Ti2Sn2MoSe10 in C2 | r2SCAN+rVV10 | ΔH_f: -0.7 eV atom⁻¹
Ni2PdPtRu2Si3 in Amm2 | MACE-MPA-0 (machine-learned potential) | polycrystalline shear wave velocity: 2.700 km/s | Debye temperature from elastic constants: 384.6 K
Hf2Zr2N3 (hafnium zirconium nitride) in R3m, neutral N vacancy (next to 6 Zr), relative to the pure elements, supercell of 28 atoms | rSCAN (remark: doubtful: it includes the strain energy of another functional's geometry) | defect formation energy: 4.1 eV
aluminum antimonide (AlSb), (110) facet, thickness t = 10.9 Å | PBEsol | E_vac − E_CBM: 4.4 eV; vs measured: electron affinity = 3.6 eV ((110) face, photoelectric threshold minus the band gap)
ordered Ta0.5Nb0.5C in P-6m2, P dopant on a C site, 25% P doping | PBE | mean density of states in a window of roughly ±0.4 eV centred on E_F: 0.456 states/eV per atom
FePtNi2 in Cmmm | EAM (force field) | compression modulus: 195 GPa
ordered PtGe0.5Si0.5 (010) surface in P21/m, thickness t = 7.3 Å | PBEsol | mean density of states in a window of roughly ±0.2 eV centred on E_F: 0.394 states/eV per atom
Mg4Cd3O7 (magnesium cadmium oxide) in C2/m | SevenNet-l3i5 (machine-learned potential) | ΔH_f: -1.9 eV atom⁻¹